Computed values

ZnAlPS [R3m, rhombohedral] was studied in PET-MAD-S 1.6 (machine-learned potential), where its Voigt–Reuss–Hill shear modulus equals 41.79 GPa, its VRH-averaged elastic modulus E equals 106.0 GPa, its C11 equals 140.1 GPa, its C12 equals 48.17 GPa, its C13 equals 39.57 GPa and its C33 equals 152.2 GPa.
CsHS [P21/m] was studied in HSE06, where its volume per atom equals 31.9 Å³/atom.
When SrS2 (C2/c) is measured, the band gap is 2.47 eV (nanostructure, diffuse reflectance). SrS2 [I4/mcm] was studied in DD-r2SCANH, where its theoretical energy band gap equals 2.99 eV.
Within SCAN+rVV10, InGa3Te3S [P3m1] (+1% biaxial strain in the (0001) plane) (remark: doubtful: the cell isn't fully relaxed) is found to have a theoretical energy band gap of 0.65 eV.
AgCuAlIn3 [I212121] was studied in rev-vdW-DF2, where its density of states within about 0.4 eV of the Fermi energy equals 0.339 states/eV per atom.
LiCuSc<sub>2</sub>Se<sub>4</sub> [I-42m, tetragonal] (applied [100]–[001] shear of +1.8%) was studied in PBEsol, where its ε(0) equals 9.7.
Measurements on unstrained ZnGeN2 (Pna21) find a volume of 11.40 Å³/atom (diffraction). Within PBEsol, orthorhombic zinc germanium nitride [Pna2<sub>1</sub>, orthorhombic] (+1.5% equibiaxial strain in (001)) is found to have a volume per atom of 11.6 Å³/atom.
V<sub>2</sub>Pb [I4/mmm, tetragonal] (at the lattice parameters of Ta<sub>2</sub>Pb) was studied in LDA, where its minimum optical phonon frequency ω<sub>min</sub> at the Γ point (imaginary modes negative) equals 96.73 cm-1.